Within MS-B86bl, Ta3Bi4 (I4/mmm) is found to have a computed E_gap of 0.00 eV.

Co3RuNi4Si4 (Pm) was studied in HSE06 hybrid DFT (remark: doubtful: the cells may be in different spin or electronic states, so their differences needn't come from the stated change), where its near-Fermi-level density of states (DOS, window half-width ≈ 0.4 eV) equals 0.239 states/eV per atom.

Within r2SCAN meta-GGA, Sr2Cu2BiSb (P-4m2) is found to have a ΔE_f of -0.58 eV atom⁻¹.

Mg5Ag6Cd (Immm) was studied in GGA-PBEsol, where its B_0 equals 77 GPa.

Within GGA-PBEsol, PuB2C (R-3m) is found to have a lattice parameter a of 6.528 Å, a unit-cell parameter c of 10.61 Å, a volumetric mass density of 10.60 g/cm3, a nearest-neighbor distance averaged over all atoms of 1.735 Å, a d_min(B–first shell) of 1.486 Å and a maximum first-shell B–neighbour separation r_max of 1.486 Å. In experiments on PuB2C (R-3m), a = 6.509, c = 10.818 Å (ThB2C-type rhombohedral, single crystal, 295 K, hexagonal setting, single-crystal X-ray diffraction).

Fe3Pt2Pd3 (P-4m2) was studied in GGA-PBEsol, where its mean atomic volume equals 13.7 Å³/atom.

Se (P4_2/mnm) was studied in SCAN+rVV10 (remark: doubtful: the k-mesh, or the interpolation on it, may be too coarse), where its mean atomic volume equals 26.7 Å³/atom. Experimentally, Se (P21/c) has a volume of 28.47 Å³/atom (173 K, diffraction).

Within EAM (force field), Ti5MoCo4 (P4/mmm) is found to have a mean atomic volume of 14.7 Å³/atom.

Mn2Fe5Ga (I4/mmm) was studied in GGA-PBEsol, where its ΔE_f equals -0.01 eV atom⁻¹.

Within HSE06 hybrid DFT, Nb2Rh (Fmmm) is found to have a near-Fermi-level density of states (DOS, window half-width ≈ 0.2 eV) of 0.798 states/eV per atom, an average Fermi velocity of 5.146 10⁵ m/s, a polycrystalline shear modulus in the Voigt-Reuss-Hill approximation of 46.83 GPa, a Hill Young's modulus E_H of 131.0 GPa, an isotropic Poisson ratio (VRH) of 0.398 and an isotropic aggregate V_P of 5.322 km/s.

Within LDA+U, Ca2HgO3 (P-3m1) (remark: doubtful) is found to have a hole effective mass m_h* harmonically averaged over directions of 0.760 m0.

SrMgPt4Sn2 (R-3m) was studied in DFT-LDA, where its near-Fermi-level density of states (DOS, window half-width ≈ 0.2 eV) equals 0.356 states/eV per atom.

CdMgSeTe (R3m) was studied in PBE0, where its mean atomic volume equals 30.7 Å³/atom.

Within r2SCAN+rVV10, Ti4IrNi3 (R-3m) is found to have a computed E_gap of 0.00 eV.

Within HSE06 hybrid DFT, Sn3Pb3S2Te4 (Pm) is found to have a computed lowest direct bandgap of 0.345 eV.

Within SCAN+rVV10, TaPt6Sn (P4/mmm) is found to have a mean atomic volume of 15.5 Å³/atom.

Within GGA-PBEsol, La4ZnAg2Ga (R3m) (R3m ordering, 25% unlike pairs) is found to have a near-Fermi-level density of states (DOS, window half-width ≈ 0.4 eV) of 0.966 states/eV per atom and an energy difference ΔE with respect to the R-3m arrangement having 100% dissimilar-atom pairs of -12.67 meV/atom.

In5GaAlN7 (R3m) was studied in r2SCAN meta-GGA, where its lattice parameter a equals 3.191 Å, its unit-cell parameter c equals 55.10 Å, its volumetric mass density equals 7.883 g/cm3 and its nearest-neighbor distance averaged over all atoms equals 2.239 Å.

rock-salt GeSe (Fm-3m) (at 2 GPa) was studied in DFT-LDA, where its mean atomic volume equals 20.4 Å³/atom. Measurements on GeSe (Pnma) at ambient pressure find a volume of 22.57 Å³/atom (diffraction).

Within r2SCAN meta-GGA, MoP (P63/mmc) (+1% biaxial strain in the (0001) plane) is found to have a lattice parameter a of 3.262 Å, a unit-cell parameter c of 6.359 Å, a volumetric mass density of 7.192 g/cm3, a nearest-neighbor distance averaged over all atoms of 2.465 Å, a d_min(Mo–first shell) of 2.465 Å and a maximum first-shell Mo–neighbour separation r_max of 2.465 Å. Experimentally, unstrained MoP (hexagonal, P-6m2) has a density of 7.34 g/cm³ (298 K).

Ag12NiIn3 (P4/mmm) (uniaxial [001] strain of -2.4%) was studied in MACE-MPA-0 (machine-learned potential), where its strain energy equals 0.831 meV/atom and its σ_uniaxial (tensile > 0) equals -0.561 GPa.

Within PET-MAD-S 1.6 (machine-learned potential), RaSb2O6 (P-31m) is found to have a mean atomic volume of 16.5 Å³/atom.

Sc2Ag2Cu2InGa (P-4m2) was studied in GGA-PBEsol, where its B_0 equals 108 GPa.

GaSc2N3 (Amm2) was studied in GGA-PBEsol, where its hole effective mass m_h* harmonically averaged over directions equals 0.368 m0.